Computed values

crystal & symmetry & system & lab value & functional & remark & theoretical band-gap energy [eV] \\
\hline
CaFe2O4-type BaDy2O4 & - & - & - & r2SCAN0 & 4f levels left out & 5.85 \\
K2GeAs2 & Ibam & - & - & G0W0 with spin-orbit coupling & - & 1.97 \\
3C-CSi & - & - & band gap = 2.3 eV (β, sphalerite, 298 K) & GW (G₀W₀@r2SCAN) & - & 2.57 \\
Eu2ISb & R-3m & - & - & r²SCAN & - & 0.09 \\
CuPS & Pnma & - & - & HSE06 & - & 0.50 \\
CaO12Sn4Sr3 & Pm & - & - & HSE06 & - & 3.74 \\
Ba6Ni25S27 & Pm-3m & - & - & r²SCAN & - & 0.00 \\
beta-AgVO3 & Cm & - & - & HSE06 & - & 2.74 \\
Ag2GeO3 & P212121 & - & Ag2GeO3 (phase not stated): band gap = 1.8 eV & HSE06 & - & 1.31 \\
chalcopyrite As2SiZn & - & - & band gap = 1.7 eV & HSE06 & - & 1.79 \\
Gd4O4Se3 & Amm2 & - & Gd4O4Se3 (C2/m): band gap = 1.46 eV (powder, diffuse reflectance) & r²SCAN & - & 1.56 \\
Al2GeMgN4 & I-42m & - & - & G0W0 with spin-orbit coupling & - & 5.37 \\
CdSSeZn & R3m & - & Cd0.5Zn0.5S0.5Se0.5 (wurtzite, P63mc): band gap = 2.45 eV (film, 300 K, optical transmission) & HSE06+D3 & - & 1.71 \\
Al2S3 & I41/amd & - & Al2S3 (P61): band gap = 4.1 eV & HSE06 & - & 2.60 \\
CrMg2Nb2O8 & C2/c & - & - & r2SCANh & - & 1.41 \\
Ca5Al2Sb6 & Pbam & - & optical gap = 0.65 eV (Ca5Ga2As6 type, optical absorption) & r2SCAN+rVV10 & - & 0.37 \\
cubic NSc & - & - & band gap = 0.9 eV & GW (G₀W₀@r2SCAN) & - & 1.09 \\
double perovskite La2LiO6Ru & - & - & - & HSE06 & - & 2.55 \\
Cd2SeTe & P-4m2 & start: r²SCAN & - & GW (G₀W₀@r2SCAN) & - & 1.59 \\
Cu2ZnSiSe2S2 & C2 & - & - & HSE06 & - & 2.45 \\
orthorhombic CaGe2O5 & - & - & - & DD-r2SCANH with spin-orbit coupling & - & 6.27 \\
As2S5 & Fdd2 & - & As2S5 (amorphous): optical gap = 2.2 eV (optical absorption edge) & HSE06 & - & 3.10 \\
Ga3N4Sc & Cm & - & - & DD-r2SCANH with spin-orbit coupling & - & 3.80 \\
Cs2Ce2Se5 & Cmce & - & - & r2SCAN+rVV10 & - & 0.52 \\
GeO5PbSr & C2/c & - & - & HSE06 & - & 2.82 \\
S3SeZn4 & P-43m & - & - & DD-RSH-CAM with spin-orbit coupling & - & 3.67 \\
Al4O7Sr & C2/c & - & Al4O7Sr (C2/c): optical gap = 5.11 eV (powder, doped with 15% Dy3+, combustion synthesis, UV absorption) & HSE06 & - & 5.54 \\
NbPtSi & Pnma & - & - & r²SCAN & - & 0.00 \\
Cd2Se3Zn & Imm2 & - & Cd2Se3Zn (alloy, P63mc): band gap = 1.99 eV (295 K, photoluminescence) & HSEsol & - & 1.61 \\
BiCY3 & Cmmm & - & - & rev-vdW-DF2 & - & 0.00 \\
cerussite (CO3Pb) & Pnma & - & band gap = 4.4 eV & HSE06+D3 & - & 4.69 \\
Ag2TeO3 & P21/c & - & - & HSEsol & - & 3.14 \\